{"compound": "GaAl3P2Bi2", "space_group": "R3m", "system": "ε_biax = -1.5% in the (0001) plane", "method": "SG4", "volume [Å3/atom]": 24.9}
{"compound": "CaCuIn2", "space_group": "Cmcm", "system": "under 1 GPa", "method": "PET-OMat-S (machine-learned potential)", "volume [Å3/atom]": 22.3, "observed": "CaCuIn2 (Cmcm) at ambient pressure: volume = 22.09 Å³/atom (diffraction)"}
{"compound": "NaTlS", "space_group": "P3m1", "method": "SCAN+rVV10", "hole conductivity effective mass (directional harmonic mean) [m_0]": 0.741}
{"compound": "Pb2CaSnTe4", "space_group": "P2/m", "method": "DFT (r2SCAN)", "volume [Å3/atom]": 33.8}
{"compound": "Sc4As3Se", "space_group": "Cmmm", "method": "PET-MAD-S 1.6 (machine-learned potential)", "remark": "without LO-TO splitting", "ω_max(Γ) [cm-1]": 253}
{"compound": "NbSi4C5", "space_group": "Imm2", "method": "GFN1-xTB (tight binding)", "density of states within about 0.2 eV of the Fermi energy [states/eV per atom]": 0.601}
{"compound": "Ca2MnTeO6", "space_group": "Fm-3m", "method": "rVV10+SOC", "remark": "not the ground state", "net magnetization [μB per atom]": 0.50}
{"compound": "Cu4SnBi", "space_group": "F-43m", "method": "DFT (PBEsol)", "density of states within about 0.2 eV of the Fermi energy [states/eV per atom]": 0.325}
{"compound": "Ag2SeS", "space_group": "Cm", "method": "HISS", "remark": "doubtful: it relaxed to a cell whose proportions differ from the given one's by over 8%", "density of states within about 0.4 eV of the Fermi energy [states/eV per atom]": 0.125, "highest Γ-point phonon frequency of the simulation cell [cm-1]": 310.7}
{"compound": "InAl6P7", "space_group": "R3m", "method": "DFT (r2SCAN)", "remark": "without LO-TO splitting", "ω_max(Γ) [cm-1]": 486}
{"compound": "WPt5", "space_group": "P-62m", "system": "at 3 GPa", "method": "DFT (r2SCAN)", "volume [Å3/atom]": 15.1}
{"compound": "KNaZnO2", "space_group": "C2/c", "method": "r2SCAN+D3(BJ)", "computed band gap [eV]": 2.46}